First-principles data

formula & symmetry & system & method & remark & V/N [Å³ per atom] & observed \\
\hline
Zn3Be2SSe4 & R3m & - & PBEsol & - & 20 & - \\
KHgSb & P63/mmc & - & PET-OMAD-S+D3(BJ) (machine-learned potential) & - & 31 & - \\
ZnMgCa & I4mm & - & PBEsol & - & 23 & - \\
W3V & Fm-3m & - & WC & - & 15 & - \\
VCrB2 & Amm2 & - & PET-MAD-S 1.6 (machine-learned potential) & - & 9 & - \\
CuCs5As2 & R-3m & - & r2SCAN & - & 39 & - \\
AlPd2Mg2 & Immm & - & PET-OMAD-S (machine-learned potential) & - & 17 & - \\
In5N2P2As & Imm2 & - & r2SCAN & - & 22 & - \\
Sn5GeSi3C & Cm & at 1 GPa & PBEsol & - & 24 & - \\
SnInSc4C2 & P-6m2 & - & PBEsol & - & 18 & - \\
Pb3SnS4 & R-3m & +1.2% biaxial strain in the (0001) plane & LDA & - & 24 & - \\
TaPbO3 & Pm-3m & - & vdW-DF3-opt1 & - & 13 & - \\
RbBrF2 & R-3m & -0.75% biaxial strain parallel to (0001) & HISS & - & 27 & - \\
Pt & Fm-3m & +1% uniaxial strain along [111] & r2SCAN & - & 15 & unstrained Pt (Fm-3m): volume = 15.09 Å³/atom (diffraction) \\
CdFr2Te2 & Ibam & - & PET-MAD-S 1.6 (machine-learned potential) & - & 48 & - \\
IrLaNaSr2 & P4/mmm & - & HSE06 & - & 41 & - \\
Ni5Ta & P-62m & - & optB86b-vdW & - & 12 & - \\
BaSiSe3 & C2/m & - & PBEsol & - & 28 & - \\
Mn2SrP2 & P-3m1 & - & r2SCAN & doubtful: it relaxed to a cell whose proportions differ from the given one's by over 8% & 22 & - \\
Al3ZnHf3Si2 & P-62m & - & r2SCAN & - & 16 & - \\
Ga2In3AsP4 & R3m & - & PBEsol & - & 24 & - \\
Al6NiCo3Ti2 & I4mm & at 3 GPa & PBEsol & - & 13 & - \\
Lu2Cl3I3 & P-6 & - & PBEsol & - & 33 & - \\
ZnNiMg & Imma & - & PBEsol & - & 14 & - \\